Experiment gives TaIr (Pmma) a volume of 15.47 Å³/atom (diffraction). Calculations on TaIr (Cmcm) with DFT (PBEsol) yield an atomic volume of 16.1 A^3/atom.

Calculations on PbFe2I6 (C2/m) with r2SCAN+rVV10 yield a net magnetic moment μ of 0.89 Bohr magnetons per atom.

With DFT-LDA, we obtain for ordered ScSe0.5Te0.5 (P6_3/mmc) an enthalpy of formation of -1.47 eV atom⁻¹.

Calculations on Zr3S2Se4 (R3) (-2% uniaxial strain along [0001]) with GFN1-xTB (tight binding) (remark: doubtful: it relaxed to a cell whose proportions differ from the given one's by over 8%; without LO-TO splitting) yield a highest Γ-point phonon frequency of 259 cm-1.

Calculations on ordered Pd5Zn0.5Hg0.5 (C2/m) with HSE06 hybrid DFT yield an atomic volume of 15.2 A^3/atom.

Calculations on Ag2ZrCl6 (R-3) (-2% biaxial strain in the (0001) plane) with rVV10 yield an elastic strain energy of 2.482 meV atom⁻¹ and an average of the two in-plane principal stresses (tension taken as positive) of -0.813 GPa.

Calculations on AlGa3P3Sb (P3m1) with PET-MAD-S 1.6 (machine-learned potential) yield an elastic stiffness coefficient c44 of 35.77 GPa, a Poisson's ratio ν_H in the Hill approximation of 0.254, a Vickers hardness H_V from an empirical formula of 6.269 GPa, a polycrystalline P-wave velocity of 5.476 km/s, a S-wave velocity of the polycrystalline material of 3.145 km/s and an elastic Debye temperature θ_D of 369.5 K.

Calculations on Cu2SiSe3 (Imm2) (at 1 GPa) with optB88-vdW yield an electronic DOS in a window of about ±0.2 eV centered on the Fermi energy of 0.119 states/eV per atom.

Calculations on In2AlBAs4 (Amm2) with DFT (PBEsol) (remark: without LO-TO splitting) yield a highest Γ-point phonon frequency of 528 cm-1.

Calculations on Ca2Pd3Zn (R-3m) with MACE-MPA-0 (machine-learned potential) yield an enthalpy of formation of -0.73 eV atom⁻¹.

With DFT (PBEsol), we obtain for SrCu2O2 (I41/amd) (+0.8% uniaxial strain along [110]) (remark: without LO-TO splitting) a highest Γ-point phonon frequency of 609 cm-1.

With AM05, we obtain for PdPtAgGa (I4/mmm) (remark: doubtful: it includes the strain energy of another functional's geometry) an enthalpy of mixing ΔH_mix from the P4/mmm end members Pt2AgGa and Pd2AgGa of -10.75 meV atom⁻¹.

With optB88-vdW, we obtain for Nb3Ru4Ir (I4/mmm) an electronic DOS in a window of about ±0.2 eV centered on the Fermi energy of 1.142 states/eV per atom.

Calculations on C2V3Mo (P-3m1) with PET-OMat-S (machine-learned potential) yield a bulk modulus B of 216 GPa.

Calculations on TiPd5P (P4/mmm) with HSE06 hybrid DFT yield a bulk modulus B of 190 GPa.

Calculations on La2ScZrP4 (P2/m) with DFT (PBEsol) yield an atomic volume of 21.8 A^3/atom.

Calculations on BaEu4Y (P4/mmm) with DFT (PBEsol) yield an atomic volume of 38.9 A^3/atom.

Calculations on arsenopyrite-type iridium dinitride (+0.75% uniaxial strain along [100]) with HSE06 hybrid DFT yield an atomic volume of 9.0 A^3/atom.

With DFT-LDA, we obtain for Hf3Al4B2 (R32) a calculated energy band gap of 0.00 eV.

With HSE06 hybrid DFT, we obtain for CdInSbSe (R3m) (on the lattice of CdGaSbSe) a mean nearest-neighbour distance of 2.623 Å and an In-site bond length averaged over the 4 nearest neighbours of 2.662 Å.

Calculations on Tl2O2ClI (Pmm2) with PBEsol+D3 yield an electronic DOS in a window of about ±0.2 eV centered on the Fermi energy of 0.126 states/eV per atom.

Calculations on NaLaZrO4 (P4/nmm) with vdW-DF-cx yield a calculated energy band gap of 3.33 eV.

With HSE06+D3(BJ), we obtain for Na2HOCl (P4mm) an atomic volume of 14.6 A^3/atom.

With r2SCAN meta-GGA, we obtain for Ti4RhPd (P4/mmm) (-2% biaxial strain in the (001) plane) a softest optical mode frequency at q = 0 (negative if unstable) of 99.99 cm-1.